rhombohedral WRu3Ge4 (R3, No. 146) | DFT-PBEsol | formation energy from the elements: -0.19 eV per atom
orthorhombic K2InGaH4 (Amm2, No. 38) | DFT (LDA) | mean atomic volume: 18.0 Å3/atom
tetragonal NaIn3P2Te2 (P-4m2, No. 115), under biaxial strain of -1% in the (001) plane | HISS (remark: without LO-TO splitting) | maximum zone-center phonon frequency (no LO-TO splitting): 334 cm-1
tetragonal Au2CuSiTe4 (I-4, No. 82) | DFT-r2SCAN | mass density: 7.348 g/cm^3 | mean distance to the closest neighbouring atom: 2.594 Å | unit cell dimension a: 6.123 Å | c: 12.01 Å | mean bond length between the Cu site and its 4 nearest neighbours: 2.551 Å
orthorhombic VMoP2 (Pmm2, No. 25), superlattice period 1 + 1 | DFT-r2SCAN | electronic density of states near the Fermi level (within about 0.4 eV): 0.498 states/eV per atom | direction-averaged Drude plasma frequency: 4.029 eV | ρ × λ (directional average): 12.81 10⁻¹⁶ Ω m²
LuHfGe4 (Pm) | DFT-r2SCAN | formation energy from the elements: -0.55 eV per atom
In2Ge2O7 (Fd-3m) | DFT-PBEsol | mean atomic volume: 10.6 Å3/atom [expt.: In2Ge2O7 (C2/m): volume = 12.54 Å³/atom (diffraction)]
CdI2-type SiS2, at 1.5 GPa | HSE06+D3(BJ) | theoretical Eg: 2.22 eV
cubic Pd3Ga (Pm-3m, No. 221) | PBEsol+SOC | electronic density of states near the Fermi level (within about 0.2 eV): 0.895 states/eV per atom | Fermi velocity averaged over the Fermi surface: 3.140 10⁵ m/s
InAl4As2Sb3 (Cm) | DFT-PBEsol (remark: doubtful) | average electronic part of the relative permittivity: 12.30 | n∞ (orientational average): 3.508
AuCoO2 (R-3m) | DFT-PBEsol | incompressibility: 217 GPa
cubic AuNbF6 (Fm-3m, No. 225) | DFT-HSE06 | formation energy from the elements: -2.55 eV per atom
LaAlTe2 (P1) | DFT-HSE06 | theoretical Eg: 0.68 eV
hexagonal NbNi6Si (P-6m2, No. 187) | DFT-PBEsol | incompressibility: 234 GPa
rhombohedral LaCo4Al3 (R-3m, No. 166) | DFT-PBEsol | incompressibility: 117 GPa
Li2TeI6 (P-31m) | optB88-vdW | mean atomic volume: 36.4 Å3/atom
rhombohedral Nb2GaAl3 (R-3m, No. 166) | DFT-HSE06 (remark: without LO-TO splitting) | maximum zone-center phonon frequency (no LO-TO splitting): 540 cm-1
monoclinic MnSnS4 (P2/m, No. 10), under +3% shear between [010] and [001] | DFT-HSE06 (remark: doubtful) | theoretical Eg: 0.43 eV
LiBSnO4 (I-4) | DFT-PBEsol | incompressibility: 81 GPa
cubic Co3Si (Pm-3m, No. 221) | DFT (LDA) | magnetic moment per atom: 0.17 μB per atom
tetragonal Ba2Cu (I4/mmm, No. 139) | MACE-MPA-0 (machine-learned potential) | formation energy from the elements: 0.03 eV per atom
Cs2AgAuTe2 (P-6m2), -0.5% uniaxial strain along [0001] | DFT (LDA) | mean atomic volume: 34.1 Å3/atom
monoclinic V3Zn6Al2Ga (C2/m, No. 12), at 6 GPa | DFT-r2SCAN | unit cell dimension a: 9.263 Å | unit-cell parameter b: 5.253 Å | c: 6.495 Å | mass density: 7.031 g/cm^3 | mean distance to the closest neighbouring atom: 2.620 Å | distance from gallium to the closest atom in its first coordination shell: 2.615 Å
LaCoSn5 (P4/mmm) | DFT-HSE06 | electronic density of states near the Fermi level (within about 0.2 eV): 0.502 states/eV per atom | Voigt–Reuss–Hill shear modulus: 35.47 GPa | E_Hill: 91.63 GPa | C11: 118.4 GPa | C12: 57.33 GPa | C13: 42.86 GPa